First-principles data

At the r2SCAN level, CoPt2Ni9 (space group P4/mmm) shows a lattice constant a of 3.601 angstrom, a unit-cell edge length c of 10.62 angstrom, a theoretical density of 11.78 g/cc, an average nearest-neighbour interatomic distance of 2.495 angstrom, a shortest Pt–neighbor distance in the first coordination shell of 2.547 angstrom and a distance from Pt to its farthest first-shell neighbor of 2.576 angstrom.
As measured, Sr2CuFeO3Se (P4/nmm) has a = 3.938, c = 15.971 Å (300 K, synchrotron powder X-ray diffraction). At the r2SCAN level, Sr2CuFeO3Se (space group No. 129) shows a lattice constant a of 3.943 angstrom, a unit-cell edge length c of 15.99 angstrom, a theoretical density of 5.630 g/cc and an average nearest-neighbour interatomic distance of 2.223 angstrom.
At the r2SCAN+rVV10 level, C5H10N2Te2 (space group No. 15) (at 6 GPa) shows a lattice constant a of 9.767 angstrom, a cell length b of 8.979 angstrom, a unit-cell edge length c of 7.392 angstrom, a theoretical density of 3.621 g/cc and an average nearest-neighbour interatomic distance of 1.239 angstrom.
At the HSE06 level, K2SnSeTe (space group No. 11) (+0.75% uniaxial strain along [010]) shows a lattice constant a of 9.248 angstrom, a cell length b of 4.518 angstrom, a unit-cell edge length c of 9.828 angstrom, a theoretical density of 3.345 g/cc, an average nearest-neighbour interatomic distance of 2.948 angstrom and a shortest Se–neighbor distance in the first coordination shell of 2.580 angstrom.
At the HSE06 level, WSe3O12 (space group C2) (-2% uniaxial strain along [001]) shows a lattice constant a of 9.575 angstrom, a cell length b of 7.951 angstrom, a unit-cell edge length c of 4.479 angstrom, a theoretical density of 6.744 g/cc, an average nearest-neighbour interatomic distance of 1.777 angstrom and a shortest O–neighbor distance in the first coordination shell of 1.726 angstrom.
At the PBEsol level, MnCo3 (space group No. 123) (remark: doubtful) shows a lattice constant a of 2.798 angstrom, a unit-cell edge length c of 11.20 angstrom and a mean distance between the manganese site and the 8 closest atoms of 2.434 angstrom.
According to r2SCAN+rVV10, NbW2MoS8 (space group No. 156) (-1.2% uniaxial strain along [1-100]) has a lattice constant a of 3.186 angstrom, a unit-cell edge length c of 24.80 angstrom, a theoretical density of 6.147 g/cc, an average nearest-neighbour interatomic distance of 2.412 angstrom, a shortest S–neighbor distance in the first coordination shell of 2.401 angstrom and a distance from S to its farthest first-shell neighbor of 2.447 angstrom.
According to r2SCAN+D3(BJ), C6Cl4S4 (space group No. 14) has a lattice constant a of 9.122 angstrom, a cell length b of 3.815 angstrom, a unit-cell edge length c of 16.16 angstrom, a theoretical density of 2.038 g/cc, an average nearest-neighbour interatomic distance of 1.561 angstrom and a β (conventional cell) of 97.76 deg.